Computed values

Pd2In3 (P-3m1) was studied in r2SCAN+D3, where its cell parameter a equals 4.534 angstrom and its lattice parameter c equals 5.511 angstrom. When it is measured, a = 4.537, c = 5.508 Å.

Within r2SCAN0, yellow-phase CsSnI3 is found to have an enthalpy of formation of -1.10 eV per atom.

SnGeS3 (P21/c) was studied in HSE06 hybrid DFT, where its enthalpy of formation equals -0.43 eV per atom.

Within MS2, CsB3O5 (P212121) is found to have a mean atomic volume of 13.8 A^3/atom. In experiments on it, the volume is 13.49 Å³/atom (diffraction).

ThMn12-type TiBe12 was studied in SCAN, where its net spin moment equals 0.01 μB per atom.

Within r2SCAN meta-GGA, Cs2CuCl4 (Pnma) is found to have an incompressibility of 14 GPa. Experiment gives it a bulk modulus of 15 GPa.

Cs2MgGe3Se8 (P212121) was studied in optB86b-vdW, where its cell parameter a equals 7.675 angstrom, its b-axis lattice constant equals 12.530 angstrom and its lattice parameter c equals 17.911 angstrom. Experimentally, Cs2MgGe3Se8 (P212121) has a = 7.663, b = 12.724, c = 17.772 Å (293 K, diffraction, on the paper's own axes).

La3Si2 (P4/mbm) was studied in LAK, where its enthalpy of formation equals -0.61 eV per atom.

HoMnO3 (P63cm) was studied in r2SCAN meta-GGA, where its elastic tensor component C33 equals 346 GPa, its elastic tensor component C44 equals 103 GPa and its elastic tensor component C66 equals 59.4 GPa.

C15 LaRu2 (Fd-3m) was studied in optB86b-vdW, where its net spin moment equals 0.00 μB per atom.

berthierite (FeSb2S4) was studied in vdW-DF3-opt2, where its mean atomic volume equals 19.6 A^3/atom. When it is measured, the volume is 21.65 Å³/atom (diffraction).

Cs2W3O9(TeO3) (P63) was studied in vdW-DF2, where its G (polycrystalline average) equals 26.3 GPa, its isotropic Young's modulus equals 67.5 GPa, its orientation-averaged Poisson's ratio equals 0.281, its elastic tensor component C11 equals 131 GPa, its elastic tensor component C12 equals 54.9 GPa and its elastic tensor component C13 equals 27.7 GPa.